crystal  symmetry  method  bulk modulus [GPa]  measured
As1 Ba1 O2 Ta1  P4/mmm  SevenNet-l3i5 (machine-learned potential)  133  -
Ge4 S2 Se3 Sn1  R3m  GGA-PBE  36  -
N2 Sn1 Zn1  P3m1  GGA-PBEsol  141  -
Ag1 F6 Ge1 K1  F-43m  PET-MAD-S 1.6 (machine-learned potential)  48  -
cubic KAlO2  -  PET-OMat-S (machine-learned potential)  92  -
LuGaO3  P63cm  r²SCAN  185  -
rock-salt HfN  Fm-3m  rSCAN  294  bulk modulus = 306 GPa (rock salt)
MgW2  Fd-3m  PW91  171  -
Fe3 Ni5 Pd1 Pt3  Pm  PET-OMat-S (machine-learned potential)  150  -
Rb  Im-3m  r2SCAN+D3(BJ)  3  bulk modulus = 3.06 GPa
C2 Co6 Mg1 Ti1  P4/mmm  r²SCAN  236  -
Cr1 Se2 Ti1  P-3m1  PET-OMat-S (machine-learned potential)  72  -
Au1 Co1 Sn8  C222  PET-OMat-S (machine-learned potential)  51  -
L12 ScAl3  Pm-3m  PET-OMat-S (machine-learned potential)  83  bulk modulus = 91.5 GPa (L12 ordered cubic, 298 K)
As1 Cd2 Cl1  P3m1  GGA-PBE  26  -
Sn  Pm-3m  GGA-PBE  47  Sn (I41/amd): bulk modulus = 53 GPa